{"formula": "CdHgAsI(11-20) surface", "sg": "R3m, No. 160", "case": "film 8.9 angstroms in thickness", "xc": "vdW-DF-cx", "electron affinity [eV]": 3.50}
{"formula": "AlTaO4", "sg": "I41md", "case": "(110) surface, 6.9 Å film", "xc": "HSE06@PBE", "electron affinity [eV]": 3.87}
{"formula": "Sn2S3Se", "sg": "Pm, No. 6", "case": "2D sheet, 4L", "xc": "PBE+D3(BJ)", "remark": "doubtful", "electron affinity [eV]": 5.55}
{"formula": "wurtzite CdS(11-20) surface", "sg": "P63mc, No. 186", "case": "film 10.3 angstroms in thickness", "xc": "PW91", "electron affinity [eV]": 4.33, "experimental value": "CdS (P63mc): electron affinity 4.8 eV (single crystal, photoemission)"}
{"formula": "InS", "sg": "R3m, No. 160", "case": "2D sheet, 1 monolayer", "xc": "PBE+D3(BJ)", "electron affinity [eV]": 4.54}
{"formula": "CdSe", "case": "(10-10) film, about 11 Å thick, with S for the outermost Se", "xc": "HSE03", "electron affinity [eV]": 4.12}
{"formula": "Y2GeI2", "sg": "R-3m, No. 166", "case": "2D sheet, 3L", "xc": "PBE+D3(BJ)", "electron affinity [eV]": 4.38}
{"formula": "WMoS4", "sg": "Cm, No. 8", "case": "2D sheet, 2L", "xc": "PBE+D3(BJ)", "remark": "doubtful", "electron affinity [eV]": 4.13}